Computed values

| Formula | Space group | Case | observed | Theory | Remark | Result |
|---|---|---|---|---|---|---|
| rhombohedral InSbO₃ | R3m, rhombohedral | at a pressure of 1.5 GPa | - | HSE06+BSE | - | binding energy of the lowest Q = 0 exciton 0.385 eV; E_opt (first bright exciton) 4.710 eV; real part of the complex refractive index at 589 nm with excitonic effects 2.197 |
| tetragonal ZnHfN₂ | I4̄2d, tetragonal | +1.6% equibiaxial strain in (001) | - | r²SCAN | - | static relative permittivity 12 |
| trigonal LiIrS₂ | P3̄m1, trigonal | - | - | HISS | - | electron effective mass m* 0.53 m_0 |
| tetragonal Hf₂AuCu | P4/mmm, tetragonal | - | - | r²SCAN | - | mean density of states in a window of roughly ±0.2 eV centred on EF 1.022 states/eV per atom; average electron speed at the Fermi level 2.932 10⁵ m/s; Drude plasma energy ħω_p averaged over directions 4.176 eV; bare in-plane plasma frequency ωp,ab 4.152 eV; c-axis Drude plasma frequency 4.224 eV; orientation-averaged ρλ product 10.67 10⁻¹⁶ Ω m² |
| hexagonal ScAg₂Al₃ | P6/mmm, hexagonal | - | - | LDA (VWN) | - | theoretical Eg 0.0 eV |
| rhombohedral B₄N₂PAs | R3m, rhombohedral | +1.6% strain applied along the [112̄0] axis | - | r²SCAN | - | theoretical Eg 0.2 eV |
| AlS | P63/mmc | at 3 GPa | - | r²SCAN+D3(BJ) | - | softest optical mode frequency at q = 0 (negative if unstable) 43.85 cm⁻¹ |
| tetragonal Ag₂CdGeS₄ | I4̄2m, tetragonal | -2% strain applied along the [100] axis | unstrained Ag2CdGeS4 (Pna21): optical gap = 2.32 eV (at an unstated temperature, by diffuse reflectance spectroscopy) | HSE06 | - | theoretical Eg 1.7 eV |
| Mn7Pd | Im-3m | - | - | v2-sregTM | - | theoretical Eg 0.0 eV |
| monoclinic In₄N₂S₂Se | C2/m, monoclinic | - | - | HSE06 | - | atomic volume 20 Å³/atom |
| monoclinic Ni₃Sn₄ | C2/m, monoclinic | +3.6% shear, axes [010] and [100] | - | r²SCAN | - | softest optical mode frequency at q = 0 (negative if unstable) 96.57 cm⁻¹ |
| monoclinic In₃GaAlP₅ | Cm, monoclinic | at a pressure of 4 GPa | - | r²SCAN | - | static relative permittivity 11 |
| tetragonal Mg₂CdZn₂Te₅ | I4̄m2, tetragonal | - | - | HSE06 | - | bulk modulus B0 41 GPa |
| orthorhombic HfLuB₄ | Pmmm, orthorhombic | - | - | r²SCAN | - | atomic volume 10 Å³/atom |
| orthorhombic YCu₃Al₂ | Cmmm, orthorhombic | - | - | PET-MAD-S 1.6 (machine-learned potential) | - | bulk modulus B0 103 GPa |
| trigonal KNaAg₂Se₂ | P3̄m1, trigonal | - | - | PBEsol | without LO-TO splitting | highest-frequency Γ mode without LO–TO splitting 171 cm⁻¹ |
| NaO3 | P21 | - | - | OFR2 | - | mean density of states in a window of roughly ±0.2 eV centred on EF 1.149 states/eV per atom |
| cubic TiNbAl₂ | Fm3̄m, cubic | - | - | PBEsol | without LO-TO splitting | highest-frequency Γ mode without LO–TO splitting 309 cm⁻¹ |
| trigonal FrCu₃S₂ | P3̄m1, trigonal | - | - | PBEsol | - | electron effective mass m* 0.44 m_0 |
| SrIrZn2 | R3m | - | - | r²SCAN | - | mean density of states in a window of roughly ±0.2 eV centred on EF 0.465 states/eV per atom; average electron speed at the Fermi level 4.414 10⁵ m/s |
| HgZn5S4Se2 | P3m1 | - | - | PET-OMat-S (machine-learned potential) | - | E_form -0.7 eV/atom |
| Cs2CdTe2 | Ibam | on the lattice of Fr2CdTe2 | - | r²SCAN | - | static relative permittivity 9 |
| rhombohedral MgCdSi₂S₆ | R3, rhombohedral | - | - | PBEsol | - | electron effective mass m* 0.48 m_0 |
| monoclinic InSiS₃ | C2/m, monoclinic | - | - | r²SCAN+D3(BJ) | - | atomic volume 22 Å³/atom |